1. orthorhombic In5 Sb3 Sn1 Te1 (C222_1): r2SCAN+rVV10 volume 35.2 Å³/atom
2. rock-salt calcium monoselenide (Fm-3m): r2SCAN+rVV10 volume 25.8 Å³/atom
3. triclinic Ge2 Na4 Te5 (P-1): DFT-r2SCAN volume 31.5 Å³/atom; vs measured: volume 31.18 Å³/atom (diffraction)
4. rhombohedral As2 Te4 Zr5 (R-3m): DFT-r2SCAN volume 25.0 Å³/atom
5. cubic Sb5 Se8 (F-43m): DFT-r2SCAN volume 31.9 Å³/atom
6. tetragonal Al6 Hf1 Ti1 (P4/mmm): DFT-r2SCAN volume 16.4 Å³/atom
7. monoclinic B2 Bi1 In1 O6 (C2): DFT-HSE06 volume 15.7 Å³/atom
8. ThAu2In (Fm-3m): DFT-r2SCAN volume 22.8 Å³/atom; vs measured: volume 22.09 Å³/atom (diffraction)
9. cubic Nb1 Rh7 (Fm-3m): DFT-r2SCAN volume 14.1 Å³/atom
10. trigonal Co1 Li2 O2 (P-3m1): DFT-r2SCAN volume 8.5 Å³/atom
11. tetragonal Cd1 Y2 (I4/mmm): r2SCAN+rVV10 volume 28.3 Å³/atom
12. tetragonal Ge4 Hf1 Ni15 (P4/mmm): DFT-r2SCAN volume 11.3 Å³/atom
13. double perovskite Sr2CoReO6: DFT-r2SCAN volume 12.2 Å³/atom; vs measured: volume 12.30 Å³/atom (diffraction)
14. V2O3 (C2/c): r2SCAN+U+rVV10 volume 10.1 Å³/atom; vs measured: volume 10.01 Å³/atom (diffraction)
15. SnTe (Pnma): r2SCAN+rVV10 volume 32.2 Å³/atom; vs measured: SnTe (Fm-3m): volume 31.45 Å³/atom (diffraction)
16. triclinic Ag16 Ge7 Hg8 O32 Re1 (P1): DFT-r2SCAN volume 15.3 Å³/atom